crystal  space group  system  method  result  measured
HT-TiPtGe  -  -  PET-OMat-S (machine-learned potential)  wavenumber of the lowest-lying optical phonon at the Brillouin zone centre (negative if imaginary) 58.92 1/cm  -
C6H4BrNO3  P21/c  at 2 GPa  rVV10  volume per atom 10.6 Å³/atom  C6H4BrNO3 (P21/c) at ambient pressure: volume = 12.58 Å³/atom (293 K, diffraction)
Ge2 Nb1 Ta2  #127  -  PBEsol  volume per atom 16.3 Å³/atom  -
Ba4 S10 Zr3  #139  -  HSE06  calculated E_gap 1.19 eV  -
Cd1 Pb1 S6 Sn4  #10  -  r2SCAN  formation energy per atom -0.48 eV per atom  -
S4 Se2 Sn2 Zr1  #12  +1.5% (001) biaxial strain  r2SCAN0  calculated direct band gap 2.190 eV  -
Mo3 Ta1  #71  -  vdW-DF3-opt1  electronic DOS in a window of about ±0.2 eV centered on the Fermi energy 0.482 states/eV per atom; average Fermi velocity 7.424 10⁵ m/s  -
Ag1 Sr5  #123  -  LDA  C33 35.32 GPa; C44 18.84 GPa; VRH Poisson's ratio 0.305; polycrystalline P-wave velocity 3.208 km s⁻¹; vt (polycrystal) 1.698 km s⁻¹; θD from elastic constants 166.2 K  -